First-principles data

When FeMn4 in I4/m (at 4 GPa) is calculated with HISS, the magnetic moment is 0.00 μB per atom.
When HfS3 in P21/m (+3% uniaxial strain along [100], other dimensions held) is calculated with r²SCAN+D3(BJ), the frequency of the lowest Γ-point optical mode (negative values denote imaginary frequencies) is 64.80 1/cm.
We ran PBEsol on In2Ga4PAs5 in Pmm2 (-3.6% uniaxial strain along [001]) and found that its average volume per atom is 23.6 Å³/atom.
We ran r²SCAN on Ni3Sn-type Sc3In (remark: doubtful) and found that its electron-phonon resistivity at 300 K is 108.8 μΩ cm.
When ordered Hf0.5Zr0.5Ag in P4mm is calculated with PET-OMAD-S (machine-learned potential), the frequency of the lowest Γ-point optical mode (negative values denote imaginary frequencies) is 116.8 1/cm.
In experiments on unstrained InSe (γ, R3m), the band gap is 1.25 eV (single crystal, 298 K, PL peak energy, exfoliated multilayer flake about 20 nm thick, photoluminescence). We ran HSE06 on InSe in Pnnm (on the lattice of InS) and found that its calculated E_gap is 1.39 eV.
We ran r²SCAN on ZrMoZn4 in F-43m (remark: without LO-TO splitting) and found that its highest optical phonon frequency at Γ is 321 1/cm.
When Cu2HgPbS4 in I-42m is calculated with r²SCAN+rVV10, the average volume per atom is 21.9 Å³/atom.
When CaCd2Ag2 in I4/mmm (on the lattice of CaAu2Ag2) is calculated with HSE06, the electronic density of states near the Fermi level (within about 0.2 eV) is 0.396 states/eV per atom.
When NbW3CN3 in P-6m2 is calculated with r²SCAN, the heat of formation is -0.55 eV/atom.
Experimentally, TbOs2Si2 (I4/mmm) has a volume of 16.62 Å³/atom (diffraction). When TbOs2Si2 in I4/mmm is calculated with PBEsol, the average volume per atom is 16.3 Å³/atom.
We ran PBEsol on Ba3Sr3S2Se4 in Cm and found that its heat of formation is -2.09 eV/atom.
When In2GaAs2Sb in P3m1 (+0.8% uniaxial strain along [0001]) is calculated with r²SCAN, the average volume per atom is 28.9 Å³/atom.
We ran PBEsol on ordered In0.5Al0.5Sb in R3m and found that its average volume per atom is 31.8 Å³/atom.
We ran r²SCAN on AgAlO2 in P63/mmc (+2% uniaxial strain along [0001]) and found that its static dielectric constant ε0 is 10.3.
When Li2SrPbSb2 in P-3m1 is calculated with PBEsol+D3(BJ), the electron band mass is 0.14 m_e.